Computed values

According to HSE06, lanthanum scandate (space group P3m1) (in the unit cell of LaYO3) has a calculated minimum vertical band gap of 5.099 eV. Experiment gives unstrained LaScO3 (Pnma) a band gap of 6.0 eV (onset of optical conductivity). At the HSEsol level, PbTiO3 (space group R3m) (on the lattice of BaTiO3) shows a calculated minimum vertical band gap of 3.581 eV. According to GLLB-SC, rubidium lead iodide (space group Pm-3m) (pressure: 2 GPa) has a calculated minimum vertical band gap of 1.172 eV. At the HSE06@PBE level, T2-MgAl2C2 (space group P-3m1) (-1.2% biaxial strain in the (0001) plane) shows a calculated minimum vertical band gap of 3.891 eV. At the HSE06@PBE level, SiO2 (space group Fddd) (-0.5% biaxial strain in the (001) plane) shows a calculated minimum vertical band gap of 7.553 eV. When unstrained SiO2 (P42/mnm) is measured, the optical gap is 8.75 eV (single crystal, 290 K, optical absorption threshold). According to vdW-DF, ScBN2 (space group P3m1) (on the lattice of InBN2) has a calculated minimum vertical band gap of 1.905 eV. At the PBEsol level, WTeO6 (space group R-3) (+3% (0001) biaxial strain) shows a calculated minimum vertical band gap of 1.801 eV. At the HSE06 level, sulvanite Cu3NbS4 (space group P-43m) (on the lattice of Cu3VS4) shows a calculated minimum vertical band gap of 3.119 eV. According to HSE06, AlGaIn2P4 (space group P3m1) (in the unit cell of In2GaAlAs4) has a calculated minimum vertical band gap of 0.958 eV. At the LDA level, Al2CS (space group R3m) (-3% (0001) biaxial strain) shows a calculated minimum vertical band gap of 1.621 eV. At the GW (G₀W₀@LDA) level, antifluorite potassium telluride (pressure: 1 GPa) shows a calculated minimum vertical band gap of 3.770 eV. According to PBEsol+D3(BJ), ZnCd2MgTe4 (space group Cm) (+1% (001) biaxial strain) has a calculated minimum vertical band gap of 0.835 eV.